| crystal | space group | system | theory | remark | result | experiment |
|---|---|---|---|---|---|---|
| B1 lead selenide | - | under uniaxial strain of -2% in the [001] direction | PET-MAD-S 1.6 (machine-learned potential) | - | E(ε) − E(0) 4.455 meV atom⁻¹; σ_uniaxial (tensile > 0) -2.474 GPa | - |
| AlBP2 | P3m1, No. 156 | under uniaxial strain of +1.5% in the [1-100] direction | PBEsol | - | mean ε_trans -0.247 % | - |
| D022 vanadium trialuminide | - | biaxially strained by +3% in the (001) plane | LAK | doubtful | density of states within about 0.2 eV of the Fermi energy 0.166 states/eV per atom | - |
| zinc-blende cadmium telluride | - | biaxially strained by +2.25% in the (111) plane | r2SCAN+D3(BJ) | - | mean atomic volume 35.6 Å3/atom | unstrained CdTe (F-43m): volume 34.01 Å³/atom (diffraction) |
| ScInGaN3 | P3m1 | +2.25% biaxial strain in the (0001) plane | GW (G₀W₀@LDA) | - | theoretical lowest direct bandgap 2.421 eV | - |
| alpha-tantalum | - | biaxially strained by -1.5% in the (001) plane | EAM (force field) | - | E(ε) − E(0) 5.641 meV atom⁻¹; average in-plane normal stress (+ tensile, − compressive) -3.287 GPa | - |
| NaO3Br | R3m, No. 160 | - | SevenNet-0 (machine-learned potential) | doubtful: the cell is unstable against strain in DFT | elastic stiffness coefficient c11 22.06 GPa; elastic stiffness coefficient c12 26.17 GPa; elastic stiffness coefficient c13 6.23 GPa; elastic stiffness coefficient c33 27.61 GPa; elastic stiffness coefficient c44 -6.02 GPa | - |
| antifluorite potassium hexachloroplatinate | - | - | WC | - | formation energy -1.41 eV atom⁻¹ | formation enthalpy -296 kcal/mol |